DFT results

At the HSE06@PBE level, open-framework Si (Si24) (Cmcm) (-1.2% uniaxial strain along [010]) shows a computed smallest direct gap of 1.080 eV. Experimentally, unstrained Si (Cmcm) has a smallest direct gap of 1.51 eV (single crystal, optical absorption). According to HSE06@PBE, diarsenic trisulfide (As₂S₃) (P1̄) (-2.25% uniaxial strain along [100], other dimensions held) has a computed smallest direct gap of 2.595 eV. In experiments on unstrained As2S3 (phase not stated), the smallest direct gap is 2.9 eV (single crystal, optical absorption and reflectivity). According to DFT (PBE), chromium trifluoride (CrF₃) (R3̄c) (+2.4% biaxial strain in the (0001) plane) has a net magnetic moment of 0.8 μB per atom. According to MACE-MPA-0 (machine-learned potential), CrMnTe₂ (Pmma) (started as Pmc21) (remark: doubtful: it relaxed to a cell whose proportions differ from the given one's by over 8%) has a volume of 24 Å³ per atom. At the PW91+SOC level, B2 TiPt (Pm-3m) (at 9 GPa) shows a density of states within about 0.2 eV of the Fermi level of 1.400 states/eV per atom and a mean Fermi velocity of 3.673 10⁵ m/s. According to PBEsol+D3(BJ), CdZnTe2 (P-4m2) (+0.8% uniaxial strain along [001]) has a hole mass (harmonic mean over directions) of 0.184 m_e, an energy relative to the unstrained cell of 0.255 meV/atom and a uniaxial stress, positive in tension of 0.269 GPa. According to DFT (PBEsol), L12 CuPt₃ (Pm3̄m) (+1.2% shear strain between [110] and [001]) has a density of states within about 0.2 eV of the Fermi level of 0.804 states/eV per atom, an energy relative to the unstrained cell of 0.804 meV/atom and a shear stress of 1.491 GPa. At the r2SCAN meta-GGA level, Fe₂PtPd (Cmmm) (remark: doubtful: it includes the strain energy of another functional's geometry) shows a formation energy of -0.2 eV per atom.